Calculated properties

Compound; Space group; Functional; Remark; Formation enthalpy [eV/atom]; experiment
MoSe2Te2V; P3m1; PBE+D3(BJ); -; -0.47; -
AsBiHg3; Cmme; DFT-PBE; -; 0.15; -
ordered Mg0.5Zn2.5PbTe4; P3m1; DFT-PBE; -; -0.42; -
ordered Hf0.75Zr0.25O2; P-42m; RPBE; doubtful: it includes the strain energy of another functional's geometry; -3.18; -
Ca2F6Sr; P-3m1; DFT-PBEsol; -; -3.95; -
CMoNNb; R3m; DFT-PBE; doubtful: it includes the strain energy of another functional's geometry; -0.45; -
Br4K2Pd; P4/mmm; PET-OMAD-S (machine-learned potential); -; -1.27; formation enthalpy = -938.1 kJ/mol (298.15 K, National Bureau of Standards selected thermochemical value)
AlCuO2; P4/mmm; PBE+D3(BJ); -; -1.33; -
AuC4Rb4Rh; P-3m1; optB88-vdW; -; 0.04; -
ThCr2Si2-type Co2LaP2; I4/mmm; SevenNet-0 (machine-learned potential); -; -1.03; -
Ca2MnO6Ti; P4/mmm; RPBE; not the ground state; -2.62; -
TaNbN2; Cm; PET-OMat-S (machine-learned potential); -; -1.17; -
Ba4HfO12V3; Cmmm; PBE+U; -; -3.08; -
K3O17V8; Cm; PBE+U; -; -2.47; -
Se4TaW; P-3m1; PET-OMat-S (machine-learned potential); doubtful: it includes the strain energy of another functional's geometry; -0.65; -
AsCl2NaSr2; P-6m2; MACE-MPA-0 (machine-learned potential); -; -1.68; -
BaSb2; C2/m; DFT-PBEsol; -; -0.67; -
MoReSSe3; P3m1; DFT-r2SCAN; doubtful: it includes the strain energy of another functional's geometry; -0.46; -
ordered Sn0.2Si0.3Ge0.5; R3m; DFT-PBEsol; doubtful: it includes the strain energy of another functional's geometry; 0.09; -
C3MoTa2; P-3m1; PET-OMat-S (machine-learned potential); -; -0.38; -
PbSiGe2; P-4m2; revPBE; -; 0.20; -
O8Sn5Zn3; P4mm; PBEsol+D3; doubtful: it includes the strain energy of another functional's geometry; -1.33; -
ordered Sn0.0625Ge0.0625Si0.875; P-4m2; DFT-PBEsol; -; 0.04; -
CoFe2MnNi4; Pmmm; SevenNet-0 (machine-learned potential); -; 0.01; -